First-principles data

Au₃Ga₂Al (space group Pmmn), (001) slab, 15.7 Å thin film by N12 => work function 3.97 eV
Ta5W4Al (space group P4/mmm), (110) surface, 6.9 Å film by HSE06 hybrid DFT (remark: doubtful: it includes the strain energy of another functional's geometry) => surface energy 3.06 J/m²
HfZn₃Ga₃ (space group R3̄m) by r2SCAN meta-GGA => volume 17.7 Å³ per atom
WPt₉Cu₂ (space group P4/mmm), v_Pt× defect (site 1 of 4), 48-atom cell, chemical potentials of the pure elements by PET-MAD-S 1.6 (machine-learned potential) => formation energy 1.36 eV
GeC (space group P3m1), B_C defect (site 4 of 5), 1 in every 15 substituted by DFT-LDA (remark: doubtful: it includes the strain energy of another functional's geometry) => substitution energy 0.73 eV
CuSiO3 (space group Pmma), Ti substituting for Si, 12.5% Ti by HSE06+D3 (remark: not the ground state) => calculated widest gap near the Fermi level 3.763 eV, calculated gap between filled and empty levels 3.763 eV, net spin moment of the cell 8 μB, largest spin moment on one atom 0.752 μB; vs experiment: undoped CuSiO3 (dehydrated dioptase, R-3): band gap 3.52 eV (powder, 300 K, UV-VIS reflectance)
D022 VPd3 (space group I4/mmm) by DFT-LDA => density of states within about 0.4 eV of the Fermi level 0.989 states/eV per atom, largest spin moment on one atom 0.016 μB
TaV₅N₁₀ (space group Cm) by r2SCAN meta-GGA (remark: doubtful: the cell and its end members may not have kept one structure) => energy of mixing from Ta3N5 and V3N5 in the Cmcm structure 28.18 meV/atom
La2SnO5 (space group Pbam), (100) surface, 9.8 Å film by TASK => electron affinity 2.18 eV
H4CrO2Cl2 (space group C2/m), F substituting for O, 1 in 6 by DFT (PBEsol) (remark: not the ground state; doubtful: the cell's symmetry or starting geometry may have kept it from a lower structure) => substitution energy 2.63 eV
Ca₃ZrPd₄ (space group P4/mmm), (110) slab, 9.6 Å thin film by HISS => work function 3.18 eV
ZrPtIn (space group F4̄3m), (110) slab, 6.7 Å thin film by PET-OMat-S (machine-learned potential) => surface energy 1.30 J/m²
Hf₃Co₂Ni₂Si₅ (space group Pmm2) by r2SCAN+rVV10 => density of states within about 0.4 eV of the Fermi level 0.542 states/eV per atom
delafossite ScCuO2 (space group R-3m), Te substituting for Sc, 1 in 7 by HSE06 hybrid DFT (remark: doubtful) => calculated widest gap near the Fermi level 1.468 eV; vs experiment: undoped ScCuO2 (3-layer polytype, R-3m): optical gap 3.88 eV (powder, UV-vis absorption spectra)
FePd₅, thin (010)-oriented layer, thickness of about 11 Å, with substitution of the outermost Pd by Ni by r2SCAN meta-GGA => calculated band gap 0.00 eV
Ba₄Bi₂S (space group C2/m) by SCAN+rVV10 => calculated widest gap near the Fermi level 0.518 eV, calculated gap between filled and empty levels 0.518 eV
Pb₂O₃ (space group P2₁/c), (001) slab, 7.2 Å thin film by r2SCAN+rVV10 => electron affinity 4.43 eV
In₃Ga₄AlN₈ (space group R3m), v_Ga× defect (site 2 of 4), 48-atom host supercell by r2SCAN meta-GGA => calculated gap between filled and empty levels 0.094 eV
Cr2Co3Ni3S8 (space group F222) by PBEsol+DMFT => largest lasting moment of a d shell in the paramagnet 0.970 μB, largest instantaneous moment of a d shell 1.960 μB, mass enhancement of the quasiparticles 1.956
InGaS₂ (space group I4/mcm) by r2SCAN meta-GGA => volume 22.9 Å³ per atom
RuPdGa2, (110) film, about 9 Å thick, with Al for the outermost Ga by HISS (remark: doubtful) => work function 4.91 eV
NaNdSe2 (space group R-3m) by PBEsol+SOC (remark: doubtful: the gap is so narrow that the bands may be crossed or inverted) => calculated band gap 0.13 eV
Hf3Ti2Se8Te2 (space group Cm), sheet, 1 layer by rVV10 => cleavage energy 0.39 J/m²
NbV₄W₅ (space group P4/mmm), (110) slab, 8.7 Å thin film by r2SCAN meta-GGA => calculated band gap 0.00 eV
Mg₃CrN₄ (space group Pmn2₁), O_N defect (site 2 of 3), 1 in every 16 substituted by GW (G₀W₀@r2SCAN) => calculated gap between filled and empty levels 1.471 eV
In6Ga2Bi (space group C2/m), (010) surface, 9.4 Å film by DFT (PBEsol) => surface energy 0.46 J/m²
ScAl3N4 (space group P3m1) by HSE12s => calculated widest gap near the Fermi level 4.221 eV, calculated gap between filled and empty levels 4.221 eV
Sb₄S₂SeTe₃ (space group P1), Br_Se defect, 1 in every 4 substituted by r2SCAN+D3(BJ) (remark: doubtful) => substitution energy -0.35 eV
CaSn2Se3 (space group C2/m), (010) surface, 19.0 Å film by PET-OMat-S (machine-learned potential) => surface energy 0.35 J/m²
Mn2IrAl (space group F-43m), (110) surface, 8.3 Å film by DFT (PBEsol) (remark: doubtful) => work function 4.75 eV
Ba₆Mg₆As₅PH₆ (space group P31m) by PBEsol+D3 (remark: doubtful: it includes the strain energy of another functional's geometry) => energy of mixing from BaMgAsH and BaMgPH in the P3m1 structure 0.492 meV/atom
Cu₃AsS₄ (space group I4̄2m) by DFT (PBEsol) => density of states within about 0.4 eV of the Fermi level 0.271 states/eV per atom